Calculated properties

## HfZr5N6 [C2/m], (010) surface, 9.6 Å film
DFT (r2SCAN) results
work function: 2.58 eV

## 3R graphite (carbon), 2D sheet, 1-layer
DFT (r2SCAN) results
remark: doubtful
work function: 4.30 eV
experimental value: C (graphene monolayer, P63/mmc): work function 4.65 eV (monolayer, ultraviolet photoemission spectroscopy)

## auricupride (Cu$_{3}$Au), neutral gold vacancy (V$_{Au}$), 32-site supercell, μ_Au at the Au-rich limit
rev-vdW-DF2 results
remark: doubtful: it includes the strain energy of another functional's geometry
formation energy: 1.33 eV

## HfTiSi2 [Pmn21]
DFT (PBE) results
density of states within about 0.2 eV of the Fermi level: 0.265 states/eV per atom

## CdI2-type iron diiodide, neutral iodine vacancy (V$_{I}$), periodic cell with 24 atoms
optB88-vdW results
density of states within about 0.4 eV of the Fermi level: 0.733 states/eV per atom
spin polarisation near the Fermi level: -34.21 %
net spin moment of the cell: 0.829 μB
largest spin moment on one atom: 3.459 μB

## Sr2InPO6 [Fm-3m], (110) surface, 8.2 Å film
DFT (PBEsol) results
mean distance to the nearest neighbour: 1.928 Å
distance between the film's outermost nuclei: 7.773 Å
shortest distance between two atoms: 1.573 Å

## tetragonal Nb$_{4}$FeSi [P4/mcc]
DFT (r2SCAN) results
density of states within about 0.4 eV of the Fermi level: 0.939 states/eV per atom

## trigonal MgZn$_{5}$O$_{6}$ (10-10) [P31m], slab thickness = 14.6 Å
PBEsol+D3 results
calculated band gap: 1.53 eV

## Mo3ReS8 [Pmm2], neutral molybdenum interstitial (Mo_i), calculated in a cell of 24 atoms
PBE+rVV10L results
remark: doubtful: the cells may differ in a second way, such as a distortion that only some of them made, so their differences needn't come from the stated change
density of states within about 0.4 eV of the Fermi level: 0.317 states/eV per atom

## monoclinic YScSi$_{2}$O$_{7}$ [C2], antimony substitutional on silicon (Sb$_{Si}$), 1 in every 6 substituted
PBE0 results
remark: doubtful
calculated widest gap near the Fermi level: 2.733 eV

## tetragonal LiAl$_{3}$ (100) [I4/mmm], slab thickness = 8.1 Å
DFT (PBE) results
work function: 3.99 eV

## β-gallium sesquioxide (100), slab thickness = 6.0 Å
DFT (PBE) results
remark: doubtful: it includes the strain energy of another functional's geometry
surface energy: 0.40 J/m2

## beta-platinous iodide
HSE06@PBE results
calculated band gap: 1.82 eV

## low cristobalite (silicon(IV) oxide), (001) face, slab thickness = 8.8 Å
DFT (r2SCAN) results
electron affinity: 4.19 eV
experimental value: SiO2 (amorphous): electron affinity 0.9 eV (300 K, approximate)

## trigonal GeSiCSn [P3m1], neutral tin vacancy (V$_{Sn}$) (site 2 of 3), 36 atoms per supercell, pure elements as reference
MACE-MPA-0 (machine-learned potential) results
formation energy: -0.98 eV

## tetragonal YFeNiSi$_{2}$ [I-4m2]
DFT (PBE) results
density of states within about 0.2 eV of the Fermi level: 0.590 states/eV per atom

## trirutile-type magnesium ditantalate
PET-OMat-S (machine-learned potential) results
volume: 11.7 Å³/atom
experimental value: volume 11.38 Å³/atom (diffraction)

## tetragonal MgAg$_{3}$ (100) [I4/mmm], slab thickness = 6.1 Å
revPBE+D3(BJ) results
work function: 3.94 eV

## monoclinic WMoTe$_{4}$ [Cm], 2D sheet, 2L
HSE06@PBE results
remark: doubtful
ionization potential: 4.82 eV

## monoclinic SnSi$_{5}$Ge$_{6}$ [Pm]
PET-MAD-S 1.6 (machine-learned potential) results
volume: 22.5 Å³/atom

## monoclinic GeCSi$_{10}$ [Cm]
GFN1-xTB (tight binding) results
longitudinal speed of sound in a polycrystal: 7.727 km/s
transverse speed of sound in a polycrystal: 4.315 km/s
elastic Debye temperature: 524.8 K

## hexagonal ScV$_{2}$N$_{2}$Br (11-20) [P-6m2], slab thickness = 9.4 Å
DFT (PBE) results
mean distance to the nearest neighbour: 2.070 Å
distance between the film's outermost nuclei: 9.947 Å
shortest distance between two atoms: 1.843 Å

## orthorhombic Au$_{4}$Br$_{3}$Cl [Imm2]
PBE+D3(BJ) results
volume: 27.1 Å³/atom

## hexagonal W$_{2}$MoN$_{3}$ [P-6m2], neutral nitrogen vacancy (V$_{N}$) (next to 3 Mo and 3 W), periodic cell with 24 atoms
DFT (r2SCAN) results
density of states within about 0.4 eV of the Fermi level: 0.442 states/eV per atom